Computed values

[MACE-MPA-0 (machine-learned potential)] Ge₂Si₂C (space group Imm2, orthorhombic), pressure: 4 GPa (remark: doubtful: it relaxed to a cell whose proportions differ from the given one's by over 8%): volume = 16 Å³/atom
[r2SCAN+D3(BJ)] AsS (space group C2/c, monoclinic), pressure: 3 GPa: volume = 22 Å³/atom; vs experiment: AsS (C2/c) at ambient pressure: volume = 25.38 Å³/atom (diffraction)
[hybrid DFT (HSE06)] Ru₆In₅P (space group Immm, orthorhombic): volume = 16 Å³/atom
[MACE-MPA-0 (machine-learned potential)] BaZnSi (space group P6₃/mmc, hexagonal): volume = 27 Å³/atom; vs experiment: volume = 26.90 Å³/atom (diffraction)
[DFT (r2SCAN)] Ti₄IrNi₃ (space group R3̄m, rhombohedral): volume = 14 Å³/atom
[OFR2] Zr₂Mn (space group I4/mmm, tetragonal): volume = 18 Å³/atom
[WC] CdSiF₆ (space group R3̄, rhombohedral): volume = 12 Å³/atom
[DFT (PBEsol)] In₂GaB₂N₅ (space group R3m, rhombohedral): volume = 11 Å³/atom
[MACE-MPA-0 (machine-learned potential)] ordered Ba₀.₅Sr₀.₅O (space group P4/mmm, tetragonal): volume = 20 Å³/atom
[HISS] Ag2CuRu2 (space group I4/mmm): volume = 15 Å³/atom
[DFT (r2SCAN)] Cu₅Zn₄In (space group P4/mmm, tetragonal), uniaxial strain ∥ [110]: +0.8%: volume = 13 Å³/atom
[DFT (PBEsol)] CrCo₂PdN (space group P4/mmm, tetragonal), uniaxial strain ∥ [001]: +1.6%: volume = 11 Å³/atom
[MACE-MPA-0 (machine-learned potential)] CsAlS₂ (space group Immm, orthorhombic), pressure: 8 GPa: volume = 24 Å³/atom
[rev-vdW-DF2] ordered Hf₀.₅Ti₀.₅S₀.₂₅Se₁.₇₅ (space group P3m1, trigonal): volume = 23 Å³/atom
[hybrid DFT (HSE06)] chalcopyrite ZnGeAs₂ (space group I4̄2d, tetragonal), (100) plane strained biaxially by +3%: volume = 23 Å³/atom; vs experiment: unstrained ZnGeAs2 (I-42d): volume = 22.40 Å³/atom (diffraction)
[DFT (PBEsol)] ordered Sn₀.₅Si₃Ge₂.₅C (space group R3m, rhombohedral), pressure: 6 GPa: volume = 18 Å³/atom
[DFT (PBEsol)] K₇Au₅Sb₄O₁₆ (space group P2, monoclinic): volume = 16 Å³/atom
[DFT (PBEsol)] Co₂PtAl₃ (space group P3m1, trigonal): volume = 14 Å³/atom
[hybrid DFT (HSE06)] Ca2BiSbO6 (space group R-3): volume = 14 Å³/atom
[DFT (PBEsol)] Hf₄Co₂NiPt (space group Pm, monoclinic), pressure: 5 GPa: volume = 16 Å³/atom
[DFT (r2SCAN)] Y₃ZrRh₄ (space group P4/mmm, tetragonal), (001) plane strained biaxially by +2%: volume = 20 Å³/atom
[PET-MAD-S 1.6 (machine-learned potential)] InAl₅N₆ (space group P3m1, trigonal), (0001) plane strained biaxially by -1%: volume = 11 Å³/atom
[DFT (r2SCAN)] ordered In₀.₄Al₀.₂Ga₀.₄P₀.₈As₀.₂ (space group Cm, monoclinic): volume = 23 Å³/atom
[DFT (PBEsol)] In6AlP5Sb2 (space group R3m): volume = 27 Å³/atom